[PBEsol] stannite Cu2CdGeSe4 (space group I-42m), -3.6% biaxial strain in the (001) plane: theoretical energy band gap = 0.0 eV [observed: unstrained Cu2CdGeSe4 (tetragonal stannite, I-42m): band gap 1.2 eV (single crystal, 300 K, optical absorption)]
[HSE06] tetragonal Sc2RhNi (space group P4/mmm): single-crystal elastic constant C13 = 101.7 GPa, single-crystal elastic constant C33 = 176.8 GPa, single-crystal elastic constant C44 = 55.46 GPa, VRH Poisson's ratio = 0.320, polycrystalline longitudinal elastic wave velocity vl = 5.579 km/s, shear sound speed (polycrystalline) = 2.868 km/s
[LDA] KRbLaYTe4 (space group P2/m): E_form = -1.4 eV per atom
[HSE06+D3(BJ)] monoclinic N2SeS2O2 (space group C2/c), at 0.5 GPa: theoretical energy band gap = 2.4 eV
[r2SCAN] tetragonal RhAl7 (space group P4/mmm): mass per unit volume = 4.000 g/cm^3, average nearest-neighbor distance ⟨dNN⟩ = 2.727 Å, unit cell dimension a = 3.922 Å, length of lattice vector c = 7.873 Å, avg. NN distance at the Rh site (12 neighbors) = 2.732 Å
[PBEsol] tetragonal CsNaOsO4 (space group I-4), -0.5% biaxial strain in the (100) plane: wavenumber of the lowest-lying optical phonon at the Brillouin zone centre (negative if imaginary) = 70.20 1/cm
[HSE06] GeTi3C3Sn (space group Amm2) (remark: without LO-TO splitting): ω_max(Γ) = 627 1/cm
[HSE06] rhombohedral Mg2Ni3As (space group R-3m): atomic volume = 13 Å³/atom
[PBEsol] tetragonal CaPb4Se4S (space group I4/m): single-crystal elastic constant C33 = 137.8 GPa, single-crystal elastic constant C44 = 17.69 GPa, frequency of the highest optical mode at Γ in the computed cell = 193.1 1/cm, formation energy referenced to the I4/m phases of CaPb4S5 and CaPb4Se5 = 4.036 meV per atom, VRH Poisson's ratio = 0.269, polycrystalline longitudinal elastic wave velocity vl = 3.577 km/s
[PBEsol] Ti (space group P6/mmm): density of states within about 0.2 eV of the Fermi energy = 0.992 states/eV per atom, average electron speed at the Fermi level = 2.334 10⁵ m/s
[r²SCANh] monoclinic K2GeBr4 (space group C2/m), on the lattice of K2SnBr4: theoretical energy band gap = 3.1 eV
[v2-sregTM] rhombohedral La2CoNiO6 (space group R-3): largest atomic spin magnetic moment = 1.381 μ_B
[PET-OMAD-S (machine-learned potential)] tetragonal ZrNbAs (space group I4/mmm), +1.6% biaxial strain in the (001) plane: strain energy Es = 7.051 meV per atom, mean in-plane normal stress in the tension-positive convention = 3.846 GPa
[HSE06+D3] triclinic Se5S3 (space group P1), at 2 GPa: theoretical smallest direct gap = 2.465 eV
[HSE06] monoclinic Si2GeO6 (space group Cm): formation energy referenced to the C2/m phases of GeO2 and SiO2 = 25.79 meV per atom
[PBEsol] tetragonal ordered ZnSe0.5Te0.5 (space group I-42d) (remark: doubtful): average ε∞ = 8.370, polarization-averaged long-wavelength refractive index = 2.893